Task: estimate the OFR2 result for HfZrZn₄ (Immm) (remark: doubtful: it includes the strain energy of another functional's geometry).
Answer: formation energy per atom -0.29 eV/atom

Q: What does r²SCAN give for BaMgGe (Pnma)?
A: The isotropic shear modulus μ (Hill approximation) is 20.17 GPa, the aggregate Young's modulus Y (VRH) is 49.84 GPa, the ν_H is 0.235, the longitudinal wave velocity of the polycrystalline aggregate is 3.574 km s⁻¹, the transverse acoustic velocity v_T in polycrystalline form is 2.102 km s⁻¹ and the Debye temperature from elastic constants is 227.3 K.

In the lab, TiO (P-62m) shows a = 4.994, c = 2.877 Å (single crystal, X-ray diffraction).
Task: estimate the r²SCAN result for titanium monoxide (P6̄2m).
Answer: lattice parameter a 4.979 Å and unit cell dimension c 2.867 Å

Task: estimate the PBEsol result for phosphorus at the selenium position (next to 3 Mg and 3 Pb) in MgPbSe₂ (C2/m) (1 in 16) (remark: doubtful: it relaxed to a cell whose proportions differ from the given one's by over 8%).
Answer: substitution energy 1.79 eV

Task: estimate the PET-OMat-S (machine-learned potential) result for CoPt4Zn (P4/mmm) (remark: without LO-TO splitting).
Answer: highest optical phonon frequency at Γ 232 cm-1

Task: estimate the r2SCAN+SOC result for mercury at the gold position in Pd₂AuZn (P4/mmm) (1 in 8).
Answer: substitution energy -0.32 eV

Task: estimate the PBEsol result for Ba₃MgGe₂ (010) (Ibam) (7.7 Å film).
Answer: ionization potential 0.83 eV

Q: What does r2SCAN+D3(BJ) give for bismuth at the arsenic position in InAsS₃ (Pnma) (1 in 8)?
A: The calculated maximum bandgap in the neighbourhood of the Fermi energy is 1.057 eV and the calculated energy gap between occupied and unoccupied states is 1.057 eV.

Q: What does PET-OMat-S (machine-learned potential) give for Zr₅RhZn₄ (P4/mmm)?
A: The volume is 18.5 Å³ per atom.

Q: What does PBEsol give for Ag2Te3S (Cc)?
A: The volume is 23.9 Å³ per atom.

Task: estimate the MS0 result for Li₂AcBS₄ (I4̄2m).
Answer: electron effective mass m* 0.45 m0

Experimentally, bulk Ti3Nb (phase not stated) has a band gap of 0 eV (a metal, no gap).
Q: What does PBEsol+DMFT give for Ti₃Nb (010) (Amm2) (6.3 Å film)?
A: The calculated band gap is 0.00 eV.

Task: estimate the vdW-DF result for Sr₂AuCu (P2₁/m).
Answer: volume 30.8 Å³ per atom

Q: What does HSE03 give for HfNiGe (F4̄3m)?
A: The calculated direct band gap is 1.548 eV and the hole conductivity effective mass (directional harmonic mean) is 0.440 m0.

Q: What does HSE06 give for La₆RuSn₂ (101̄0) (P6̄2m) (21.8 Å film)?
A: The calculated band gap is 0.00 eV.

Task: estimate the HSEsol result for AlGeP (112̄0) (P3m1) (3.9 Å film).
Answer: calculated direct band gap 1.676 eV